Calculated properties

DFT (PBEsol) run on AlSrCsI6 (P312, no. 149) (remark: without LO-TO splitting) finished: top zone-centre optical mode = 249 cm^-1
PET-OMAD-S (machine-learned potential) run on Ga2Al2As3Bi (R3m, no. 160) (remark: without LO-TO splitting) finished: top zone-centre optical mode = 346 cm^-1
HSE06 hybrid DFT run on BiAuKRb (Ama2, no. 40) (remark: without LO-TO splitting) finished: top zone-centre optical mode = 149 cm^-1
HSE06 hybrid DFT run on Hg2InAlI4 (P1) (remark: without LO-TO splitting) finished: top zone-centre optical mode = 338 cm^-1
GFN1-xTB (tight binding) run on 3R-NbS2 (R3m) (remark: doubtful: it relaxed to a cell whose proportions differ from the given one's by over 8%; without LO-TO splitting) finished: top zone-centre optical mode = 344 cm^-1; vs expt.: highest zone-centre phonon = 450 cm⁻¹ (3-layer polytype, Raman spectroscopy)
PET-OMat-S (machine-learned potential) run on Au2Cs3Br (Immm, no. 71), under 2 GPa pressure (remark: without LO-TO splitting) finished: top zone-centre optical mode = 95 cm^-1
r2SCAN meta-GGA run on MgCd3SeTe3 (P3m1), -1.5% uniaxial strain along [11-20] (remark: without LO-TO splitting) finished: top zone-centre optical mode = 266 cm^-1
DFT (PBEsol) run on Al2GaN3 (I-4m2, no. 119), (001) in-plane biaxial strain of -1% (remark: without LO-TO splitting) finished: top zone-centre optical mode = 780 cm^-1
r2SCAN meta-GGA run on SrCaCdAsSb (Cmc21), +2% uniaxial strain along [100], other dimensions held (remark: without LO-TO splitting) finished: top zone-centre optical mode = 212 cm^-1
B3LYP run on ZnK2GeCl6 (R3, no. 146) (remark: without LO-TO splitting) finished: top zone-centre optical mode = 332 cm^-1
r2SCAN meta-GGA run on CuHf5 (P4/mmm, no. 123) (remark: without LO-TO splitting) finished: top zone-centre optical mode = 145 cm^-1
DFT (PBEsol) run on NbHf2Sb (P4/mmm, no. 123) (remark: without LO-TO splitting) finished: top zone-centre optical mode = 205 cm^-1
r2SCAN meta-GGA run on NbTaSr2F14 (Pm, no. 6), (001) in-plane biaxial strain of +0.75% (remark: without LO-TO splitting) finished: top zone-centre optical mode = 656 cm^-1
DFT (PBEsol) run on Mg6SSe2Te3 (Pm, no. 6), (100) in-plane biaxial strain of -1.2% (remark: without LO-TO splitting) finished: top zone-centre optical mode = 333 cm^-1
PET-OMat-S (machine-learned potential) run on BiInO3 (Pna21) (remark: without LO-TO splitting) finished: top zone-centre optical mode = 549 cm^-1
HSE06 hybrid DFT run on Sn2Mg2P3As (C2, no. 5), (001) in-plane biaxial strain of +2.25% (remark: without LO-TO splitting) finished: top zone-centre optical mode = 348 cm^-1
DFT (PBEsol) run on Zn3Mg3S5Se (P3m1, no. 156) (remark: without LO-TO splitting) finished: top zone-centre optical mode = 400 cm^-1
MACE-MPA-0 (machine-learned potential) run on ZrPtGe2 (P4/nmm) (remark: without LO-TO splitting) finished: top zone-centre optical mode = 218 cm^-1
MACE-MPA-0 (machine-learned potential) run on In3BP3As (Cm, no. 8) (remark: without LO-TO splitting) finished: top zone-centre optical mode = 524 cm^-1
PET-OMat-S (machine-learned potential) run on NiSbAs (Pmn21, no. 31) (remark: without LO-TO splitting) finished: top zone-centre optical mode = 253 cm^-1
HSE06 hybrid DFT run on CuAl2-type In2Ag, (001) in-plane biaxial strain of -2% (remark: without LO-TO splitting) finished: top zone-centre optical mode = 162 cm^-1
r2SCAN meta-GGA run on ZnHg3MgTe5 (R3m, no. 160), under 1.5 GPa pressure (remark: without LO-TO splitting) finished: top zone-centre optical mode = 278 cm^-1
DFT (PBEsol) run on tellurium(IV) oxide (C2, no. 5) (remark: without LO-TO splitting) finished: top zone-centre optical mode = 713 cm^-1; vs expt.: TeO2 (P43212): highest zone-centre phonon = 786 cm⁻¹ (single crystal, 85 K, Raman scattering)
PET-OMat-S (machine-learned potential) run on Ir3CoSb4Te4 (R3, no. 146), (0001) in-plane biaxial strain of -2.4% (remark: without LO-TO splitting) finished: top zone-centre optical mode = 236 cm^-1